DFT results

trigonal InGa<sub>3</sub>P<sub>3</sub>Sb (P3m1), -1.6% biaxial strain parallel to (11-20)
functional: optPBE-vdW
V/N: 24.2 Å3/atom

monoclinic Ga<sub>2</sub>O<sub>3</sub>, +3% biaxial strain parallel to (010), zero out-of-plane strain
functional: DFT (PBEsol)
E<sub>strain</sub>: 22.54 meV atom⁻¹
average of the two in-plane principal stresses (tension taken as positive): 10.69 GPa

rhombohedral Sr<sub>3</sub>Ca<sub>3</sub>SnS<sub>8</sub> (R-3m), +3% axial strain along [11-20] at fixed cross-section
functional: DFT (PBEsol)
remark: doubtful
static dielectric constant κ: 11.6

monoclinic Ca<sub>2</sub>N<sub>2</sub>H (C2/c), fixed Ba<sub>2</sub>N<sub>2</sub>H cell
functional: DFT-LDA
DOS within ~0.2 eV of E<sub>F</sub>: 0.620 states/eV per atom

tetragonal FeGa<sub>2</sub>Te<sub>4</sub> (P-42m), -3.6% axial strain along [001] at fixed cross-section
functional: DFT (PBEsol)
remark: not the ground state
DOS within ~0.2 eV of E<sub>F</sub>: 0.486 states/eV per atom
spin polarization ratio near the Fermi energy: -57.37 %
max. atomic spin moment m<sub>s</sub>: 3.008 μB
E<sub>strain</sub>: 6.421 meV atom⁻¹
uniaxial stress σ (positive in tension): -1.948 GPa

trigonal Ta<sub>4</sub>W<sub>2</sub>Ti<sub>3</sub> (P-3m1)
functional: HSE06 hybrid DFT
remark: doubtful: it includes the strain energy of another functional's geometry
enthalpy of formation: 0.01 eV/atom

cubic ScIrCu<sub>6</sub> (Fm-3m)
functional: DFT (PBEsol)
bulk elastic modulus: 170 GPa

trigonal MgHgS<sub>2</sub> (P3m1), [1-100] axis strained uniaxially by +1.5%
functional: PET-OMAD-S (machine-learned potential)
remark: without LO-TO splitting
highest optical phonon frequency at Γ: 345 cm⁻¹

tetragonal TaCu<sub>3</sub>Zn<sub>2</sub> (P4/mmm)
functional: OFR2
DOS within ~0.2 eV of E<sub>F</sub>: 0.400 states/eV per atom

cubic Cs<sub>2</sub>Te (Fm-3m)
functional: DFT (PBEsol)
calculated minimum direct energy gap: 2.382 eV
experimental value: Cs2Te (Pnma): band gap = 3.3 eV

cubic YHfPtPd (F-43m)
functional: optB86b-vdW
V/N: 19.4 Å3/atom

orthorhombic Cl<sub>3</sub>F (Cmc2<sub>1</sub>), under 6 GPa
functional: DFT-LDA
calculated minimum direct energy gap: 1.807 eV

K3MgCoBiO6 (C2)
functional: r2SCAN meta-GGA
enthalpy of formation: -1.63 eV/atom

hexagonal SrAg<sub>2</sub>Al<sub>3</sub> (P6/mmm)
functional: HSE06 hybrid DFT
DOS within ~0.2 eV of E<sub>F</sub>: 0.252 states/eV per atom

fluorite-type SiO2 (Fm-3m)
functional: BKS (force field)
V/N: 6.8 Å3/atom
experimental value: SiO2 (P3121): volume = 12.56 Å³/atom (diffraction)

orthorhombic SiSSe (Ima2), -1% biaxial strain parallel to (010)
functional: HSE06+D3
wavenumber of the lowest-lying optical phonon at the Brillouin zone centre (negative if imaginary): 52.88 cm⁻¹